We ran DFT-PBEsol on hexagonal Gd$_2$O$_3$ and found that its calculated band gap is 3.00 eV. As measured, Gd2O3 (bixbyite, Ia-3) has a band gap of 5.3 eV. When MgHgZn2Te4 (Fmm2) is calculated with PET-OMAD-S+D3(BJ) (machine-learned potential), the volume is 29.7 Å³/atom. When orthorhombic ordered LaP$_{0.25}$Sb$_{0.25}$As$_{0.5}$ (#65) ((001)-plane biaxial strain: -1.5%) is calculated with CHGNet 0.3.0 (machine-learned potential), the volume is 29.6 Å³/atom. When KBaBi (F-43m) is calculated with hybrid DFT (HSE06), the calculated band gap is 1.23 eV. We ran DFT (LDA) on rhombohedral ordered In$_{0.25}$Ga$_{0.75}$Ni (#166) (+4.5% [11$\bar{2}$0] uniaxial strain) and found that its density of states within about 0.2 eV of the Fermi level is 0.443 states/eV per atom. We ran DFT-PBEsol on Ta3VAu2 (P1) and found that its energy of formation is -0.07 eV/atom. We ran rVV10 on monoclinic C$_8$H$_{18}$P$_2$O$_4$ (#12) (remark: doubtful) and found that its hole mass (harmonic mean over directions) is 3.870 m_e. We ran hybrid DFT (HSE06) on Mg5Ag6Ga (Immm) and found that its density of states within about 0.4 eV of the Fermi level is 0.238 states/eV per atom. When orthorhombic Fe1 Ge4 La2 Rh1 (#38) ((010)-plane biaxial strain: +1.5%) is calculated with MACE-MPA-0 (machine-learned potential), the energy relative to the unstrained cell is 4.640 meV/atom and the mean in-plane stress, positive in tension is 2.368 GPa. When Hf2ZrTiSi4 (Pm) (-1.5% uniaxial strain along [100]) is calculated with DFT-PBEsol, the density of states within about 0.2 eV of the Fermi level is 0.252 states/eV per atom, the energy relative to the unstrained cell is 3.372 meV/atom and the uniaxial stress, positive in tension is -4.391 GPa. When rhombohedral Cd3 Pd4 (#148) is calculated with DFT (r2SCAN), the volume is 16.6 Å³/atom. We ran DFT (r2SCAN) on hexagonal Bi2 Ga1 Ti3 Zr3 (#189) ((0001)-plane biaxial strain: +1.6%) and found that its calculated band gap is 0.00 eV. When rhombohedral Cr1 Mo1 O6 V2 (#146) is calculated with DFT (r2SCAN) (remark: doubtful), the density of states within about 0.2 eV of the Fermi level is 0.625 states/eV per atom, the spin polarisation near the Fermi level is -26.49 % and the largest spin moment on one atom is 2.667 μB. We ran DFT (LDA) on trigonal B1 In1 P1 Sb1 (#156) (uniaxially strained by -3.6% along [1$\bar{1}$00], zero transverse strain) and found that its calculated band gap is 0.00 eV. When gamma-Ti3O5 (C2/c) (-3.6% uniaxial strain along [100]) is calculated with DFT (r2SCAN), the volume is 10.5 Å³/atom. Experiment gives unstrained Ti3O5 (C2/c) a volume of 10.68 Å³/atom (300 K, diffraction). When orthorhombic Al5 Fe6 Mn1 (#65) ((001)-plane biaxial strain: -3%) is calculated with MACE-MPA-0 (machine-learned potential), the energy relative to the unstrained cell is 9.367 meV/atom and the mean in-plane stress, positive in tension is -3.546 GPa.